DFT results

compound	space group	case	method	remark	result	lab value
W₃TiS₂Se₆	#6	-	GFN1-xTB (tight binding)	-	density of states N(E) averaged over approximately EF ± 0.4 eV 0.416 states/eV per atom	-
ZrPt₃Si₃Ge	#6	-	PET-MAD-S 1.6 (machine-learned potential)	-	formation enthalpy -0.57 eV per atom	-
cubic AlP	-	-	GW (G0W0 from PBE)	-	computed Eg^dir 4.131 eV	smallest direct gap 3.62 eV
GeSi₂N₄	#6	[010], [100] shear strain component = +3%	GFN1-xTB (tight binding)	-	hole effective mass mh* harmonically averaged over directions 1.981 m_0; total energy per atom referenced to zero strain 2.072 meV per atom; τ_shear 1.873 GPa	-
FeNbS₄ (iron niobium sulfide)	#187	-	rVV10	-	elastic stiffness c12 47.50 GPa; elastic stiffness c13 17.71 GPa; elastic stiffness c33 56.69 GPa; elastic stiffness c44 4.57 GPa	-
La3Y3TaNbS14	P1	-	PBEsol	-	formation enthalpy -1.74 eV per atom	-
Ga₃AlO₆ (gallium aluminum oxide)	#8	-	GFN1-xTB (tight binding)	-	V/N 11.1 Å³ per atom	-
Nd2NiO4	Fmmm	at 5 GPa	HSE06	-	maximum atom-resolved spin moment 2.870 Bohr magnetons	Nd2NiO4 (low-temperature tetragonal (LTT) Ruddlesden-Popper, P42/ncm) at ambient pressure: ordered moment 3.2 μB (powder, for Nd, 1.5 K, earlier experiment)
LaAlTa₂O₈ (lanthanum aluminum tantalum oxide)	#5	-	SevenNet-0 (machine-learned potential)	-	formation enthalpy -2.99 eV per atom	-
Co₂NiCu intermetallic	#160	+1.6% biaxial strain parallel to (10-10)	PBEsol	-	a-axis lattice constant 2.448 Å; cell parameter along the c axis 24.64 Å; ρ 9.230 g/cm^3; avg. NN distance rNN 2.433 Å; d_min(Ni–first shell) 2.448 Å; longest center-to-vertex distance in the Ni coordination polyhedron 2.543 Å	-
VTi₂ZrN₄ (vanadium titanium zirconium nitride)	#10	biaxially strained by +2% in the (010) plane, cell otherwise fixed	PBEsol	-	density of states N(E) averaged over approximately EF ± 0.2 eV 0.448 states/eV per atom; degree of spin polarisation around EF -1.43 %; maximum atom-resolved spin moment 0.928 Bohr magnetons; total energy per atom referenced to zero strain 15.29 meV per atom; mean in-plane stress σ∥ (positive = tensile) 12.35 GPa	-
ZrNb2CN2	Immm	on the lattice of TaNb2CN2	PBE	-	avg. NN distance rNN 2.191 Å; average nearest-neighbor distance at the 6-coordinate Zr site 2.237 Å	-
HfTi2VO8	Pm	+2.4% uniaxial strain along [100]	PET-OMat-S+D3(BJ) (machine-learned potential)	-	V/N 11.0 Å³ per atom	-
TaNbAl₆ intermetallic	#12	+3.6% biaxial strain parallel to (001)	PBEsol	-	V/N 16.5 Å³ per atom	-
Ti₂Si₃C₃Sn₂	#160	-	LDA	-	net spin moment 0.05 μB per atom	-
B2 MnPd	#221	-	PBEsol	not the ground state	ρ 9.267 g/cm^3; avg. NN distance rNN 2.658 Å; a-axis lattice constant 3.069 Å; average nearest-neighbor distance at the 8-coordinate Pd site 2.658 Å	a = 3.16 Å (β, CsCl type, approximate)